DFT results

When Ba$_{2}$PdCl$_{6}$ (P2$_{1}$/c) is calculated with r2SCAN+rVV10, the cell volume per atom is 28 Å3/atom.

When Ba$_{4}$PI$_{3}$ (Cmmm) is calculated with r2SCAN+rVV10, the cell volume per atom is 40 Å3/atom.

We ran r2SCAN+rVV10 on Rb$_{2}$Cd$_{3}$SiAs$_{4}$ (Cm) and found that its cell volume per atom is 28 Å3/atom.

We ran r²SCAN on SrMg5Zn2 (Immm) and found that its cell volume per atom is 24 Å3/atom.

We ran r²SCAN on Ni$_{5}$IrZn$_{2}$ (P-1) and found that its cell volume per atom is 12 Å3/atom.

When La$_{6}$RuRhIn$_{2}$ (R-3) is calculated with r²SCAN, the cell volume per atom is 33 Å3/atom.

We ran r²SCAN on Ra$_{2}$ZnTeO$_{6}$ (Fm-3m) and found that its cell volume per atom is 14 Å3/atom.

We ran r²SCAN on PrCuSb$_{2}$ (P4/nmm) and found that its cell volume per atom is 24 Å3/atom.

When CaMg$_{2}$ (I4/mmm) is calculated with r²SCAN, the cell volume per atom is 28 Å3/atom. Measurements on CaMg2 (P63/mmc) find a volume of 28.74 Å³/atom (293 K, diffraction).

When Sc$_{8}$Ni$_{2}$Au (C2/m) is calculated with r²SCAN, the cell volume per atom is 21 Å3/atom.

When Ni$_{2}$RuRh$_{2}$ (P-3m1) is calculated with r²SCAN, the cell volume per atom is 13 Å3/atom.

When triclinic Ac2CrO8Te (#2) is calculated with r²SCAN, the cell volume per atom is 15 Å3/atom.

When PuReB$_{2}$ (Pnma) is calculated with r²SCAN, the cell volume per atom is 13 Å3/atom.

We ran r²SCAN on Rh$_{4}$Ir$_{5}$Pt (C2/m) and found that its cell volume per atom is 14 Å3/atom.

We ran r²SCAN on Ba$_{2}$PdAgAl$_{6}$ (R-3m) and found that its cell volume per atom is 24 Å3/atom.

When Ba2AuO2Br (R-3m) is calculated with r2SCAN+rVV10, the cell volume per atom is 27 Å3/atom.

We ran r2SCAN+rVV10 on C$_{4}$H$_{14}$ClErO$_{9}$ (C2/c) and found that its cell volume per atom is 9 Å3/atom. Experimentally, it has a volume of 9.67 Å³/atom (293 K, diffraction).

When ordered PtBr$_{0.5}$Cl$_{0.5}$ (R3m) is calculated with r2SCAN+rVV10, the cell volume per atom is 21 Å3/atom.

We ran r2SCAN+U on Cs$_{2}$NpF$_{8}$ (I4/mmm) and found that its cell volume per atom is 25 Å3/atom.

We ran r2SCAN+rVV10 on K$_{2}$Ce$_{2}$HfS$_{6}$ (C2/m) and found that its cell volume per atom is 28 Å3/atom.

When alpha-ThSi2-type americium disilicide is calculated with r²SCAN, the cell volume per atom is 19 Å3/atom.

When Y5HfIr6 (Cmmm) is calculated with r²SCAN, the cell volume per atom is 19 Å3/atom.

We ran r2SCAN+rVV10 on Ba$_{2}$LaGeSe$_{5}$ (Cmc2$_{1}$) and found that its cell volume per atom is 31 Å3/atom.

When Ti2CrIr2CuAl2 (P-4m2) is calculated with r²SCAN, the cell volume per atom is 14 Å3/atom.

When Y$_{3}$TaPt$_{12}$ (P4/mmm) is calculated with r²SCAN, the cell volume per atom is 17 Å3/atom.

When Sr$_{3}$V(BO$_{3}$)$_{3}$ (R-3) is calculated with r2SCAN+U, the cell volume per atom is 12 Å3/atom.

We ran r2SCAN+U on Ba$_{3}$Cu$_{2}$RuO$_{9}$ (C2/m) and found that its cell volume per atom is 13 Å3/atom.

When RbLiHgS$_{2}$ (I-4m2) is calculated with r2SCAN+rVV10, the cell volume per atom is 24 Å3/atom.

We ran r²SCAN on CaTaNbIr$_{2}$ (I-4m2) and found that its cell volume per atom is 21 Å3/atom.

We ran r²SCAN on AgPd$_{2}$F$_{6}$ (P4$_{2}$/mnm) and found that its cell volume per atom is 14 Å3/atom.

We ran r²SCAN on ScPd$_{4}$Al$_{3}$ (R-3m) and found that its cell volume per atom is 15 Å3/atom.

When Ti$_{6}$Pd$_{5}$Sn (Cmmm) is calculated with r²SCAN, the cell volume per atom is 16 Å3/atom.